Relaxed structures from a DFT study of Cu on Al's site in Y3Al5O12 (Ia-3d)

They can include metastable forms and reference structures, such as a clean host or a free molecule. Learned potentials proposed many of the starting structures, and made any amorphous part.

A periodic cell (Al19CuO48Y12, charge -2), relaxed in r2SCAN with forces of up to 0.16 eV/Å left:
80
Lattice="6.0052 6.0052 -6.0052 6.0052 6.0052 6.0052 6.0052 -6.0052 -6.0052" pbc="T T T"
O 11.616 0.784 -10.002
Al 10.498 0.019 -8.935
O 13.247 2.432 -8.638
O 9.328 1.211 -8.354
Al 12.017 3.004 -7.528
O 8.443 3.382 -7.209
O 7.784 -0.403 -6.608
O 6.784 -4.006 -6.404
O 11.412 1.779 -6.41
O 12.604 4.213 -6.376
Al 9.011 -1.519 -6.002
Y 8.995 1.488 -6
Al 9.084 4.49 -5.989
Y 15.067 4.532 -6.014
Cu 6 5.994 -5.982
O 6.662 1.756 -5.637
O 10.221 -0.368 -5.415
O 13.765 6.379 -5.351
O 8.018 5.609 -5.225
O 8.437 -2.63 -4.775
O 14.418 2.642 -4.787
O 9.667 3.32 -4.796
Y 6.014 -3.056 -4.535
Al 5.988 2.93 -4.491
Y 12.022 2.992 -4.514
O 12.386 0.658 -4.252
O 6.376 -0.59 -4.216
O 11.605 5.407 -4.231
O 8.648 1.22 -3.604
O 15.396 4.805 -3.572
O 9.382 7.241 -3.576
O 7.209 3.57 -3.385
O 13.231 8.409 -3.367
O 4.795 2.346 -3.323
Y 7.483 6.013 -3.058
Y 4.514 -0.009 -2.996
Al 7.527 -0.005 -3.006
Al 3.004 3.003 -3.004
Al 9.01 3.002 -3.005
Al 10.491 6.011 -3.003
Y 13.499 6.011 -3.017
Y 10.538 -0.006 -2.949
O 13.224 3.659 -2.684
O 4.787 -2.406 -2.643
O 10.81 2.434 -2.625
O 8.638 -1.235 -2.433
O 2.625 1.203 -2.437
O 9.37 4.784 -2.406
O 6.411 0.599 -1.78
O 5.635 5.348 -1.755
O 11.642 6.597 -1.794
Y 5.998 3.016 -1.492
Al 12.031 3.072 -1.517
Y 12.007 9.065 -1.479
O 8.353 2.685 -1.214
O 3.602 3.366 -1.222
O 9.583 8.639 -1.236
O 10.004 0.396 -0.785
O 4.253 -0.372 -0.661
O 7.798 6.376 -0.595
O 11.356 4.249 -0.375
Al 6.006 0.001 -0.002
Y 2.947 1.476 0.005
Al 8.936 1.515 -0.022
Y 9.022 4.518 -0.009
Al 6.008 6.006 -0.001
Al 12.011 6.005 -0.003
Al 9.008 7.527 -0.008
O 5.413 1.793 0.367
O 6.607 4.227 0.402
O 11.233 10.006 0.395
O 10.234 6.411 0.597
O 9.575 2.622 1.199
Al 6.001 3.002 1.519
O 8.69 4.793 2.345
O 4.772 3.576 2.629
Al 7.523 5.987 2.93
Al 3.004 3.003 3
Al 9.009 3.002 3
O 6.402 5.228 4

A periodic cell (Al19CuO48Y12, atomic moments summing to 1.9 μB), relaxed in r2SCAN:
80
Lattice="6.0052 6.0052 -6.0052 6.0052 6.0052 6.0052 6.0052 -6.0052 -6.0052" pbc="T T T"
O 11.642 0.663 -10.165
Al 10.501 -0.005 -8.99
O 13.232 2.404 -8.637
O 9.371 1.214 -8.397
Al 12.013 3.003 -7.511
O 8.407 3.373 -7.222
O 7.791 -0.375 -6.611
O 6.666 -4.161 -6.376
O 11.409 1.785 -6.384
O 12.614 4.218 -6.376
Al 9.008 -1.503 -6.007
Al 6.007 0 -6.007
Y 9.008 1.498 -6.008
Al 9.028 4.494 -6.012
Y 15.01 4.502 -6.012
O 6.62 1.782 -5.637
O 10.223 -0.369 -5.404
O 13.793 6.376 -5.395
O 7.85 5.635 -5.349
O 8.409 -2.629 -4.788
O 14.411 2.632 -4.79
O 9.622 3.365 -4.793
Y 6.011 -2.997 -4.501
Al 6.011 2.985 -4.497
Y 12.013 3 -4.512
O 6.377 -0.6 -4.22
O 12.382 0.613 -4.226
O 11.637 5.402 -4.222
O 8.637 1.218 -3.61
O 15.385 4.79 -3.607
O 9.38 7.223 -3.604
O 4.793 2.39 -3.366
O 7.221 3.604 -3.375
O 13.228 8.404 -3.374
Al 3.004 -3.002 -3.004
Y 4.51 0.001 -3.002
Al 7.51 0.001 -3.004
Y 10.509 -0.002 -3.008
Al 3.004 3.003 -3.005
Al 9.009 3.003 -3.004
Y 7.508 6.008 -3
Al 10.508 6.005 -3.006
Y 13.511 6.005 -3.007
O 4.79 -2.398 -2.633
O 10.797 2.402 -2.635
O 13.225 3.616 -2.643
O 8.638 -1.217 -2.405
O 2.634 1.215 -2.402
O 9.381 4.788 -2.399
O 6.382 0.604 -1.786
O 5.636 5.392 -1.783
O 11.642 6.605 -1.79
Y 6.005 3.005 -1.499
Al 12.007 3.021 -1.512
Y 12.006 9.004 -1.505
O 8.396 2.641 -1.216
O 3.608 3.374 -1.219
O 9.609 8.635 -1.221
O 10.169 0.371 -0.66
O 4.225 -0.37 -0.613
O 7.795 6.374 -0.604
O 11.399 4.223 -0.372
Cu 0.001 0 -0.002
Al 6.007 0 -0.002
Y 3.009 1.504 0.002
Al 8.991 1.511 0.003
Y 9.011 4.506 0
Al 6.006 6.005 -0.002
Al 9.01 7.508 -0.002
O 5.405 1.788 0.368
O 6.609 4.22 0.375
O 11.352 10.167 0.367
O 10.227 6.38 0.602
O 9.611 2.633 1.214
Al 6.006 3.002 1.503
O 8.648 4.792 2.389
O 4.786 3.602 2.629
Al 3.004 3.003 3.001
Al 7.517 6.011 2.981
O 6.376 5.343 4.156

A periodic cell (Al19CuO48Y12, charge +2), relaxed in r2SCAN with forces of up to 0.11 eV/Å left:
80
Lattice="6.0052 6.0052 -6.0052 6.0052 6.0052 6.0052 6.0052 -6.0052 -6.0052" pbc="T T T"
O 11.667 0.605 -10.212
Al 10.491 -0.029 -8.996
O 13.224 2.398 -8.628
O 9.395 1.218 -8.41
Al 12.007 3.004 -7.489
O 8.383 3.366 -7.227
O 7.797 -0.35 -6.607
O 6.605 -4.207 -6.351
O 11.407 1.792 -6.354
O 12.621 4.225 -6.369
Al 9.01 -1.485 -6.005
Al 6.011 0.004 -5.998
Y 9.024 1.507 -6.004
Al 9.018 4.485 -6.036
Y 14.963 4.482 -5.996
O 6.599 1.799 -5.626
O 10.23 -0.363 -5.392
O 7.801 5.66 -5.407
O 13.811 6.383 -5.412
O 8.408 -2.625 -4.79
O 14.399 2.622 -4.782
O 9.605 3.393 -4.787
Y 6.007 -2.944 -4.469
Al 6.047 3.006 -4.474
Y 12.012 3.015 -4.503
O 6.382 -0.601 -4.216
O 12.39 0.594 -4.205
O 11.663 5.405 -4.214
O 8.627 1.224 -3.616
O 15.379 4.782 -3.626
O 9.386 7.218 -3.606
O 4.797 2.42 -3.382
O 7.24 3.636 -3.354
O 13.233 8.393 -3.382
Y 10.488 0.008 -3.056
Al 3.008 -2.997 -2.996
Y 4.511 0.01 -3.005
Al 7.501 0.012 -2.992
Al 3.008 3.008 -2.997
Al 9.014 3.007 -2.997
Al 10.526 6.003 -3.001
Y 13.518 6.005 -2.989
Y 7.538 6.008 -2.941
O 4.791 -2.379 -2.611
O 10.788 2.378 -2.639
O 13.228 3.6 -2.615
O 8.643 -1.201 -2.385
O 2.649 1.235 -2.369
O 9.4 4.79 -2.379
O 6.364 0.612 -1.78
O 5.637 5.419 -1.788
O 11.645 6.614 -1.778
Y 6.014 3 -1.492
Al 11.98 3.012 -1.521
Y 12.02 8.956 -1.522
O 8.425 2.62 -1.208
O 3.626 3.394 -1.213
O 9.621 8.641 -1.203
O 4.216 -0.366 -0.584
O 10.229 0.352 -0.584
O 7.797 6.379 -0.603
O 11.426 4.216 -0.367
Cu 0.007 0.006 0.006
Al 6.01 0.006 0.005
Y 3.061 1.535 0.003
Al 9.011 1.53 0.043
Y 9.002 4.509 0.01
Al 6.012 6.01 0.005
Al 9.017 7.501 0.011
O 5.404 1.791 0.376
O 6.62 4.223 0.359
O 11.424 10.225 0.353
O 10.229 6.364 0.614
O 9.642 2.651 1.235
Al 6.02 3.012 1.496
O 8.628 4.797 2.421
O 4.804 3.619 2.636
Al 3.008 3.008 3.008
Al 7.534 6.046 3.006
O 6.355 5.415 4.222

A periodic cell (Al19CuO48Y12, charge -1, atomic moments summing to 1 μB), relaxed in r2SCAN with forces of up to 0.12 eV/Å left:
80
Lattice="6.0052 6.0052 -6.0052 6.0052 6.0052 6.0052 6.0052 -6.0052 -6.0052" pbc="T T T"
O 11.635 0.682 -10.155
Al 10.51 0.001 -8.991
Al 9.01 2.998 -9.01
O 13.227 2.403 -8.651
O 9.368 1.208 -8.388
Al 12.012 2.998 -7.523
O 8.418 3.369 -7.217
O 7.79 -0.4 -6.616
O 6.787 -3.991 -6.388
O 11.415 1.777 -6.394
O 12.602 4.209 -6.379
Al 9.015 -1.513 -6.004
Al 6.008 -0.004 -6.007
Y 9.006 1.489 -6.006
Al 9.028 4.496 -6.003
Y 15.045 4.492 -6.009
Cu 6.007 5.999 -6.008
Al 12.013 6 -6.007
O 6.666 1.742 -5.627
O 10.226 -0.369 -5.411
O 13.796 6.366 -5.386
O 7.86 5.625 -5.336
O 8.449 -2.612 -4.758
O 14.409 2.624 -4.787
O 9.628 3.352 -4.795
Y 6.026 -3.015 -4.53
Al 5.989 2.92 -4.491
Y 12.013 2.995 -4.516
O 6.38 -0.608 -4.216
O 12.378 0.618 -4.225
O 11.626 5.404 -4.227
O 8.651 1.211 -3.596
O 15.396 4.788 -3.591
O 9.376 7.219 -3.611
O 7.209 3.574 -3.384
O 13.237 8.399 -3.373
O 4.794 2.345 -3.324
Y 4.509 -0.009 -2.989
Al 7.52 -0.011 -3.002
Y 10.522 -0.008 -2.975
Al 3.005 2.998 -3.005
Al 9.011 2.998 -3.004
Y 7.496 6.003 -3.035
Al 10.501 6.007 -3.007
Y 13.512 6.006 -3.018
Al 9.011 9.002 -3.004
O 13.227 3.651 -2.683
O 4.784 -2.403 -2.636
O 10.811 2.423 -2.624
O 8.644 -1.224 -2.399
O 2.624 1.207 -2.415
O 9.37 4.787 -2.412
O 6.396 0.591 -1.782
O 5.641 5.379 -1.783
O 11.64 6.604 -1.793
Y 6.007 3.001 -1.492
Al 12.032 3.075 -1.517
Y 11.994 9.011 -1.478
O 9.569 8.605 -1.251
O 8.392 2.645 -1.214
O 3.611 3.371 -1.222
O 10.159 0.372 -0.675
O 4.224 -0.37 -0.622
O 7.793 6.365 -0.596
O 11.357 4.254 -0.381
Y 2.975 1.505 -0.002
Al 8.991 1.5 -0.005
Y 9.015 4.509 -0.003
Al 6.007 6 -0.002
Al 9.005 7.507 -0.004
O 5.419 1.785 0.37
O 6.605 4.218 0.385
O 11.228 9.982 0.379
O 10.232 6.397 0.609
O 9.604 2.628 1.207
Al 6.009 2.997 1.513
O 8.654 4.789 2.379
O 4.793 3.59 2.641
Al 7.51 5.995 2.981
O 6.385 5.312 4.144

A periodic cell (Al19CuO48Y12, charge +1, atomic moments summing to 0.9 μB), relaxed in r2SCAN with forces of up to 0.15 eV/Å left:
80
Lattice="6.0052 6.0052 -6.0052 6.0052 6.0052 6.0052 6.0052 -6.0052 -6.0052" pbc="T T T"
O 11.653 0.635 -10.182
Al 10.493 -0.018 -8.993
O 13.228 2.4 -8.63
O 9.377 1.215 -8.408
Al 12.008 3 -7.499
O 8.396 3.371 -7.228
O 7.791 -0.36 -6.612
O 6.601 -4.236 -6.367
O 11.402 1.786 -6.372
O 12.62 4.219 -6.375
Al 9.003 -1.498 -6.012
Al 6.007 0 -6.007
Y 9.016 1.5 -6.009
Al 9.028 4.487 -6.022
Y 14.969 4.497 -6.017
O 6.595 1.803 -5.639
O 10.223 -0.372 -5.403
O 7.843 5.647 -5.364
O 13.792 6.381 -5.403
O 8.393 -2.64 -4.804
O 14.403 2.627 -4.79
O 9.614 3.372 -4.792
Y 6.002 -2.979 -4.482
Al 6.037 3.009 -4.488
Y 12.009 3.001 -4.509
O 6.375 -0.603 -4.224
O 12.383 0.601 -4.222
O 11.648 5.395 -4.22
O 8.627 1.218 -3.62
O 15.377 4.785 -3.621
O 9.389 7.222 -3.601
O 4.794 2.417 -3.389
O 7.233 3.627 -3.365
O 13.226 8.399 -3.381
Al 3.004 -3.002 -3.004
Y 4.512 0.003 -3.009
Al 7.499 0.006 -3.005
Y 10.494 -0.006 -3.038
Al 3.004 3.003 -3.004
Al 9.009 3.003 -3.005
Y 7.523 6.012 -2.971
Al 10.52 6 -3.004
Y 13.508 6.002 -2.999
O 4.792 -2.393 -2.627
O 10.785 2.379 -2.644
O 13.224 3.588 -2.621
O 8.63 -1.216 -2.408
O 2.641 1.22 -2.387
O 9.391 4.787 -2.389
O 6.371 0.611 -1.789
O 5.635 5.404 -1.787
O 11.644 6.608 -1.784
Y 6.009 3.004 -1.501
Al 11.982 2.997 -1.521
Y 12.016 8.985 -1.524
O 8.405 2.634 -1.217
O 3.615 3.378 -1.219
O 9.625 8.645 -1.205
O 4.226 -0.375 -0.605
O 10.176 0.359 -0.645
O 7.795 6.377 -0.606
O 11.424 4.202 -0.37
Cu 0.001 0 -0.002
Al 6.007 0 -0.002
Y 3.05 1.508 0.008
Al 8.99 1.519 0.014
Y 9.003 4.506 0.001
Al 6.007 6.006 -0.002
Al 9.016 7.503 0.003
O 5.399 1.786 0.367
O 6.616 4.22 0.363
O 11.416 10.242 0.359
O 10.228 6.365 0.603
O 9.622 2.635 1.219
Al 6.01 3.006 1.49
O 8.641 4.791 2.4
O 4.79 3.605 2.622
Al 3.004 3.003 3.001
Al 7.525 6.024 2.985
O 6.365 5.371 4.173

A periodic cell (Al19CuO48Y12, charge -2), relaxed in r2SCAN with forces of up to 0.16 eV/Å left:
80
Lattice="6.0052 6.0052 -6.0052 6.0052 6.0052 6.0052 6.0052 -6.0052 -6.0052" pbc="T T T"
O 11.646 0.591 -10.229
Al 9.003 -3.001 -8.999
Al 10.51 -0.001 -9.009
O 13.197 2.42 -8.639
O 9.375 1.221 -8.418
Al 11.993 2.993 -7.513
O 8.414 3.367 -7.218
O 7.822 -0.371 -6.589
O 12.663 4.204 -6.451
O 6.601 -4.216 -6.372
O 11.389 1.801 -6.363
Al 9.026 -1.495 -6.015
Al 6.033 0.022 -5.995
Al 12.015 0.008 -6.007
Y 8.997 1.495 -6.015
Al 9.017 4.501 -5.997
Y 15.005 4.509 -5.999
Al 6.011 5.995 -6.005
Al 12.039 5.982 -6.017
O 6.658 1.8 -5.56
O 10.237 -0.364 -5.401
O 7.784 5.615 -5.429
O 13.828 6.376 -5.422
O 8.356 -2.556 -4.803
O 14.419 2.639 -4.794
O 9.592 3.359 -4.781
Y 6.016 -3.011 -4.506
Al 5.987 3.012 -4.498
Y 11.995 3.066 -4.502
O 11.804 5.264 -4.34
O 6.365 -0.597 -4.207
O 12.378 0.59 -4.216
O 9.212 7.342 -3.745
O 8.649 1.205 -3.602
O 15.378 4.785 -3.595
O 4.778 2.399 -3.368
O 7.192 3.584 -3.374
O 13.236 8.43 -3.394
Al 8.98 -2.99 -3.026
Y 4.494 0.001 -3.004
Al 7.507 0.001 -3.004
Y 10.517 0 -3.003
Al 8.981 2.993 -2.98
Y 7.618 6.001 -3.003
Cu 10.511 6.015 -3.007
Y 13.4 6.006 -3.001
O 4.779 -2.399 -2.64
O 10.788 2.388 -2.622
O 13.235 3.581 -2.613
O 8.647 -1.203 -2.405
O 2.635 1.214 -2.413
O 9.217 4.671 -2.263
O 6.366 0.597 -1.799
O 5.64 5.414 -1.782
O 11.803 6.746 -1.666
Y 6.015 3.01 -1.507
Al 12.002 3.011 -1.5
Y 11.995 8.942 -1.502
O 8.357 2.557 -1.203
O 3.625 3.361 -1.202
O 9.591 8.65 -1.226
O 4.227 -0.384 -0.616
O 10.236 0.364 -0.604
O 7.783 6.396 -0.579
O 11.427 4.228 -0.359
Y 9.027 4.506 -0.067
Al 9.027 1.494 0.008
Al 9.017 7.508 -0.009
Y 3.019 1.501 0.062
O 5.421 1.777 0.357
O 6.601 4.214 0.364
O 11.389 10.208 0.356
O 10.231 6.387 0.615
O 9.63 2.645 1.2
Al 5.997 2.993 1.498
O 8.641 4.791 2.41
O 4.783 3.617 2.62
Al 9.004 3.002 2.993
Al 7.508 6.005 3.002
O 6.373 5.413 4.214

A periodic cell (Al19CuO48Y12, atomic moments summing to 1.9 μB), relaxed in r2SCAN:
80
Lattice="6.0052 6.0052 -6.0052 6.0052 6.0052 6.0052 6.0052 -6.0052 -6.0052" pbc="T T T"
O 11.635 0.603 -10.228
Al 10.51 0 -9.009
O 13.211 2.42 -8.628
O 9.385 1.22 -8.407
Al 11.994 3.01 -7.5
O 8.407 3.372 -7.22
O 7.808 -0.382 -6.589
O 6.606 -4.216 -6.375
O 11.399 1.791 -6.37
O 12.618 4.226 -6.378
Al 9.026 -1.51 -5.999
Al 6.02 -0.015 -5.985
Al 12.011 0.003 -6.005
Y 9.014 1.498 -6.012
Al 9.011 4.501 -6.001
Y 15.018 4.508 -6
O 6.612 1.78 -5.635
O 10.233 -0.372 -5.394
O 7.783 5.625 -5.417
O 13.814 6.387 -5.424
O 8.404 -2.632 -4.782
O 14.413 2.633 -4.792
O 9.613 3.374 -4.784
Y 6.002 -3.01 -4.499
Al 5.989 2.995 -4.513
Y 12.018 2.996 -4.498
O 6.376 -0.613 -4.21
O 12.38 0.608 -4.215
O 11.748 5.363 -4.242
O 8.64 1.208 -3.616
O 15.39 4.785 -3.606
O 9.27 7.241 -3.645
O 4.781 2.39 -3.375
O 7.205 3.585 -3.384
O 13.235 8.417 -3.384
Al 8.994 -2.983 -2.989
Y 4.502 0 -3.003
Al 7.508 0 -3.004
Y 10.514 0.001 -3.004
Al 3.002 3 -3.001
Al 8.994 2.984 -3.018
Y 7.499 6.005 -3.003
Cu 10.509 6.005 -3.004
Y 13.519 6.005 -3.004
O 4.781 -2.39 -2.632
O 10.79 2.407 -2.633
O 13.235 3.594 -2.624
O 8.641 -1.207 -2.392
O 2.634 1.211 -2.398
O 9.269 4.77 -2.359
O 6.376 0.613 -1.798
O 5.629 5.402 -1.784
O 11.747 6.646 -1.766
Y 6.002 3.009 -1.507
Al 12.008 3.008 -1.501
Y 12.019 9.015 -1.51
O 8.402 2.632 -1.224
O 3.615 3.364 -1.212
O 9.613 8.637 -1.222
O 4.223 -0.371 -0.596
O 10.233 0.373 -0.613
O 7.783 6.386 -0.591
O 11.406 4.224 -0.372
Al 6.021 0.014 -0.022
Y 2.994 1.493 -0.009
Al 9.026 1.51 -0.009
Y 8.998 4.512 0.007
Al 9.011 7.509 -0.006
O 5.401 1.78 0.37
O 6.606 4.217 0.369
O 11.399 10.219 0.363
O 10.228 6.376 0.594
O 9.621 2.641 1.21
Al 6.003 2.997 1.498
O 8.639 4.794 2.397
O 4.785 3.599 2.631
Al 9.008 3.005 2.999
Al 7.506 6.005 3.002
O 6.375 5.397 4.213
Al 6.006 6.003 6.003

A periodic cell (Al19CuO48Y12, charge +2), relaxed in r2SCAN with forces of up to 0.10 eV/Å left:
80
Lattice="6.0052 6.0052 -6.0052 6.0052 6.0052 6.0052 6.0052 -6.0052 -6.0052" pbc="T T T"
O 11.687 0.61 -10.223
Al 10.552 -0.009 -9.022
Al 9.045 3.015 -8.994
O 13.262 2.412 -8.637
O 9.411 1.204 -8.411
Al 12.021 3.013 -7.505
O 8.452 3.372 -7.208
O 7.856 -0.385 -6.566
O 6.597 -4.154 -6.388
O 11.434 1.745 -6.424
O 12.525 4.238 -6.28
Al 9.06 -1.516 -5.986
Y 9.052 1.499 -6.006
Al 9.059 4.506 -5.98
Y 15.033 4.474 -5.987
Al 6.005 6.002 -6
Al 6.125 0.065 -5.931
O 6.681 1.807 -5.578
O 10.271 -0.384 -5.394
O 7.812 5.641 -5.423
O 13.706 6.329 -5.367
O 8.442 -2.661 -4.78
O 14.419 2.608 -4.811
O 9.698 3.382 -4.764
Y 6.048 -3.03 -4.487
Y 12.052 2.785 -4.53
Al 6.002 3.012 -4.505
O 6.387 -0.677 -4.261
O 12.402 0.561 -4.233
O 8.67 1.173 -3.654
O 10.476 6.384 -3.699
O 9.33 7.241 -3.694
O 15.402 4.806 -3.633
O 4.775 2.399 -3.395
O 7.227 3.576 -3.382
O 13.273 8.409 -3.398
Y 4.487 0.023 -3.085
Al 7.531 -0.029 -3.077
Al 9.035 -2.94 -2.974
Y 10.524 -0.036 -2.996
Al 8.99 2.902 -3.004
Al 15.023 3.027 -3.039
Y 7.536 5.935 -3.02
Y 13.602 6.086 -2.99
O 13.156 3.706 -2.745
O 4.822 -2.392 -2.65
O 10.809 2.324 -2.649
O 8.633 -1.214 -2.376
O 2.605 1.244 -2.421
O 9.2 4.596 -2.282
Cu 10.691 5.523 -2.128
O 6.381 0.607 -1.917
O 5.664 5.363 -1.811
O 11.92 6.717 -1.667
Al 12.019 3.001 -1.57
Y 5.999 3.018 -1.533
Y 12.075 9.043 -1.495
O 8.339 2.527 -1.192
O 3.582 3.38 -1.248
O 9.639 8.615 -1.235
O 4.252 -0.355 -0.62
O 10.206 0.338 -0.56
O 11.326 4.374 -0.644
O 7.805 6.354 -0.612
Al 6.04 0.059 -0.249
Y 2.982 1.499 -0.092
Al 8.985 1.458 0.035
Al 6.017 5.964 -0.028
Al 9.03 7.482 -0.024
Y 8.889 4.441 0.07
O 5.425 1.75 0.312
O 6.6 4.184 0.365
O 11.41 10.221 0.366
O 10.254 6.352 0.574
O 9.648 2.615 1.211
Al 6.006 2.948 1.492
O 8.65 4.786 2.409
O 4.813 3.579 2.639
Al 7.515 5.99 3.011
O 6.378 5.42 4.227

A periodic cell (Al19CuO48Y12, charge +4), relaxed in r2SCAN with forces of up to 0.53 eV/Å left:
80
Lattice="6.0052 6.0052 -6.0052 6.0052 6.0052 6.0052 6.0052 -6.0052 -6.0052" pbc="T T T"
O 11.653 0.637 -10.204
Al 10.503 0.012 -9.015
Al 9.011 3.015 -8.983
O 13.286 2.4 -8.649
O 9.354 1.213 -8.397
Al 12.017 3.012 -7.509
O 8.396 3.39 -7.198
O 7.813 -0.394 -6.484
O 6.578 -4.146 -6.381
O 11.406 1.768 -6.414
O 12.551 4.255 -6.342
Al 5.988 -5.976 -5.981
Al 9.043 -1.541 -5.954
Al 11.991 0.001 -6.018
Y 9.033 1.504 -6.029
Al 9.011 4.542 -5.995
Y 15.009 4.515 -5.986
Al 6.103 0.081 -5.855
O 6.643 1.825 -5.571
O 10.237 -0.385 -5.373
O 13.724 6.387 -5.411
O 7.837 5.722 -5.338
O 14.394 2.643 -4.831
O 9.64 3.412 -4.779
O 8.499 -2.757 -4.74
Y 6.004 -3.036 -4.484
Y 12.034 2.883 -4.548
Al 5.969 3.047 -4.494
O 11.454 5.483 -4.333
O 6.369 -0.665 -4.203
O 12.371 0.601 -4.231
O 8.632 1.217 -3.664
O 15.37 4.832 -3.657
O 10.518 6.244 -3.654
O 4.745 2.422 -3.395
O 7.201 3.623 -3.373
O 13.218 8.425 -3.396
Al 14.99 3.054 -3.055
Y 13.56 6.082 -3.073
Y 4.466 0.022 -3.044
Y 10.514 0.039 -2.974
Al 7.486 0.052 -3.028
Al 8.955 2.928 -3.048
Y 7.46 5.975 -2.978
Al 8.962 -2.772 -2.926
O 10.773 2.383 -2.658
O 13.167 3.695 -2.71
O 4.799 -2.42 -2.647
O 2.585 1.269 -2.443
O 8.603 -1.118 -2.344
O 9.186 4.625 -2.299
Cu 10.703 5.454 -2.011
O 6.346 0.678 -1.854
O 5.638 5.397 -1.809
Al 12.013 2.996 -1.569
O 11.911 6.691 -1.649
Y 5.936 3.043 -1.523
Y 12.046 9.083 -1.495
O 3.56 3.419 -1.263
O 9.6 8.598 -1.288
O 8.351 2.601 -1.214
O 4.184 -0.339 -0.701
O 10.212 0.382 -0.581
O 11.3 4.359 -0.595
O 7.78 6.367 -0.618
Al 5.971 0.067 -0.166
Y 2.95 1.512 -0.2
Al 8.998 1.498 0.019
Al 9.001 7.507 -0.027
Y 8.831 4.483 0.164
O 5.321 1.796 0.334
O 6.554 4.215 0.382
O 11.405 10.256 0.364
O 10.228 6.368 0.577
O 9.623 2.639 1.216
Al 5.941 2.979 1.502
O 8.62 4.796 2.428
O 4.751 3.594 2.661
Al 7.487 6.018 3.004
O 6.38 5.443 4.247

A periodic cell (Al19CuO48Y12, charge -1, atomic moments summing to 1 μB), relaxed in r2SCAN with forces of up to 0.17 eV/Å left:
80
Lattice="6.0052 6.0052 -6.0052 6.0052 6.0052 6.0052 6.0052 -6.0052 -6.0052" pbc="T T T"
O 11.639 0.596 -10.235
Al 10.512 -0.003 -9.014
O 13.193 2.42 -8.651
O 9.386 1.223 -8.423
Al 11.992 2.999 -7.517
O 8.412 3.371 -7.231
O 7.815 -0.376 -6.602
O 6.605 -4.215 -6.369
O 11.398 1.792 -6.375
O 12.647 4.203 -6.424
Al 9.024 -1.502 -6.011
Al 6.03 0.025 -6.018
Y 9.006 1.495 -6.023
Al 9.012 4.494 -6.003
Y 15.013 4.503 -6
Al 12.035 5.975 -6.005
O 6.642 1.796 -5.598
O 10.233 -0.367 -5.405
O 7.791 5.622 -5.416
O 13.822 6.376 -5.42
O 8.388 -2.603 -4.799
O 14.418 2.628 -4.791
O 9.601 3.352 -4.795
Y 6.009 -2.994 -4.518
Al 5.987 3 -4.506
Y 12.025 3.022 -4.504
O 11.795 5.262 -4.27
O 6.369 -0.601 -4.22
O 12.383 0.59 -4.223
O 8.646 1.203 -3.613
O 15.391 4.777 -3.601
O 9.246 7.292 -3.642
O 4.779 2.385 -3.373
O 7.188 3.578 -3.374
O 13.248 8.43 -3.405
Al 8.988 -2.99 -3.004
Y 4.495 -0.002 -3.008
Al 7.508 -0.003 -3.009
Y 10.517 -0.004 -3.008
Al 3.003 2.993 -2.994
Al 8.986 2.983 -3.013
Y 7.529 6.002 -3.008
Cu 10.5 6.001 -3.004
Y 13.483 6.002 -3.01
O 4.78 -2.392 -2.645
O 10.795 2.39 -2.637
O 13.248 3.575 -2.613
O 8.645 -1.209 -2.405
O 2.64 1.203 -2.395
O 9.245 4.712 -2.376
O 6.369 0.595 -1.797
O 5.633 5.405 -1.787
O 11.798 6.744 -1.751
Y 6.009 2.99 -1.503
Al 12.011 3 -1.507
Y 12.024 8.983 -1.512
O 8.386 2.597 -1.218
O 3.627 3.355 -1.202
O 9.599 8.651 -1.223
O 4.23 -0.385 -0.592
O 10.234 0.362 -0.612
O 7.789 6.384 -0.601
O 11.415 4.241 -0.398
Y 9.021 4.508 -0.051
Y 3.016 1.493 0.037
Al 9.025 1.497 -0.006
Al 6.009 6.005 -0.006
Al 9.013 7.51 -0.014
O 5.409 1.761 0.384
O 6.605 4.209 0.351
O 11.399 10.214 0.357
O 10.236 6.383 0.579
O 9.633 2.645 1.189
Al 6.006 2.999 1.494
O 8.645 4.797 2.382
O 4.791 3.609 2.624
Al 9.008 3.007 2.981
Al 7.512 6.003 2.996
O 6.379 5.41 4.211
Al 6.01 6.001 5.999
